formula, symmetry, system, method, result, experimental value
In2GaAl4P7, Cm, "Ge substituting for Al (site 4 of 4), 1 in 8", r²SCAN, lattice constant a 17.14 Å; lattice constant b 3.980 Å; lattice constant c 9.680 Å; mean distance from the doped site to its 4 nearest neighbours 2.415 Å; change in volume per atom 0.311 %, -
PtPd5GeSi2, Amm2, -, r²SCAN, lattice constant a 3.608 Å; lattice constant b 11.05 Å; lattice constant c 6.610 Å; density 10.79 g/cm³; mean distance to the nearest neighbour 2.455 Å; shortest distance between two atoms 2.363 Å, -
NbMoCr4, F-43m, "W replacing Mo, on 1 of 4 sublattice sites", r²SCAN, lattice constant a 6.840 Å; mean distance from the doped site to its 16 nearest neighbours 2.865 Å; change in volume per atom -0.045 %, -
CdSnPAs, P1, -, r²SCAN, lattice constant a 6.036 Å; lattice constant b 6.039 Å; lattice constant c 7.262 Å, -
Sc4AgAl3, Pmmm, -, r²SCAN, lattice constant a 3.402 Å; lattice constant b 4.785 Å; lattice constant c 9.590 Å, -
RbMnO6I, P312, -, r²SCAN, lattice constant a 5.034 Å; lattice constant c 6.395 Å, -
β-MoGe2, -, "Re replacing Ge, on 1 of 18 sublattice sites", r²SCAN, lattice constant a 3.328 Å; lattice constant c 8.241 Å; mean distance from the doped site to its 10 nearest neighbours 2.691 Å; change in volume per atom 1.141 %, -
Na2BaMgP2O8, P-3, -, r²SCAN, lattice constant a 5.300 Å; lattice constant c 6.966 Å, "a = 5.304, c = 6.992 Å (diffraction)"